β-cesium chloride, at 4 GPa
functional: GW (G₀W₀@PBE)
computed band gap: 7.60 eV
experimental value: CsCl (Pm-3m) at ambient pressure: band gap 8.3 eV

LiTlSnSb2 (P-4m2)
functional: DFT-PBE
DOS within ~0.2 eV of E_F: 0.303 states/eV per atom

SnSiO4 (Cmmm), [001], [010] shear strain component = +4.5%
functional: HSE06@PBE
computed band gap: 4.16 eV

AgAlOSe (Pmm2)
functional: revPBE+D3(BJ)
DOS within ~0.2 eV of E_F: 0.122 states/eV per atom

MgZn3O4 (Pm)
functional: rigid-ion Morse (force field)
mean atomic volume: 11.8 Å3/atom

Sc3In2N5 (C2/m)
functional: MACE-MPA-0 (machine-learned potential)
bulk modulus: 172 GPa

Ga8Se7S (P3m1), +1% (0001) biaxial strain
functional: PBE+D3(BJ)
length of lattice vector a: 3.789 Å
lattice parameter c: 31.36 Å
density: 4.867 g/cm^3
average nearest-neighbour interatomic distance: 2.455 Å
d_min(Ga–first shell): 2.402 Å
distance from Ga to its farthest first-shell neighbor: 2.482 Å

Au3Cu3Sn2 (P-6m2), +2% (0001) biaxial strain
functional: DFT-PBE
remark: doubtful
ΔE vs. the undeformed cell: 2.372 meV/atom

Ag2Ti7Mn2O19 (C2/m)
functional: DFT-r2SCAN
net magnetization: 0.20 μ_B/atom

3R-MoSSe (R3m), at 2 GPa
functional: GFN1-xTB (tight binding)
remark: doubtful: it relaxed to a cell whose proportions differ from the given one's by over 8%
mean atomic volume: 18.0 Å3/atom

zinc metastannate (R32), geometry optimized from trigonal R32
functional: DFT-r2SCAN
computed lowest direct band-gap energy E_dir: 1.884 eV
experimental value: ZnSnO3 (R-3): optical gap 3.7 eV (at an unstated temperature, by optical absorption)

Mn2FePt (P4/mmm)
functional: PBE+rVV10L
heat of formation: -0.08 eV/atom